MoSnS4 (C2/m) by MACE-MPA-0 (machine-learned potential) (remark: doubtful: it includes the strain energy of another functional's geometry) → formation energy per atom -0.37 eV atom⁻¹
AlGaInSb3 (P3m1) by DFT-LDA → formation energy per atom -0.10 eV atom⁻¹
ordered Hf0.5Ti0.5N (P4/mmm) by DFT (PBEsol) → formation energy per atom -1.86 eV atom⁻¹
Ce3Sn (Pm-3m) by PET-OMat-S (machine-learned potential) → formation energy per atom -0.42 eV atom⁻¹
PtSi (platinum monosilicide) (P6_3mc) by DFT (PBE) → formation energy per atom -0.40 eV atom⁻¹; vs experiment: PtSi (Pnma): formation enthalpy -120 kJ/mol (298.15 K)
Co5Ag6Al (P3m1) by PET-OMat-S (machine-learned potential) → formation energy per atom 0.25 eV atom⁻¹
NiPd2RuGe4 (Pm) by r2SCAN+rVV10 (remark: doubtful: it includes the strain energy of another functional's geometry) → formation energy per atom -0.35 eV atom⁻¹
ordered InTe0.5S0.5 (Ima2) by SCAN (remark: doubtful: it includes the strain energy of another functional's geometry) → formation energy per atom -0.42 eV atom⁻¹
AlAuIr3B7 (Pm) by rSCAN (remark: doubtful: it includes the strain energy of another functional's geometry) → formation energy per atom 0.07 eV atom⁻¹
ordered Mg0.5Zn0.5O (R-3m) by DFT (PBEsol) → formation energy per atom -2.11 eV atom⁻¹
Zr2PbCaO6 (P4mm) by SevenNet-0 (machine-learned potential) → formation energy per atom -2.81 eV atom⁻¹
ordered Sn0.5Si0.5C (P3m1), P3m1 configuration, 12% heteroatomic pairs by PET-OMAD-S+D3(BJ) (machine-learned potential) → formation energy per atom 0.37 eV atom⁻¹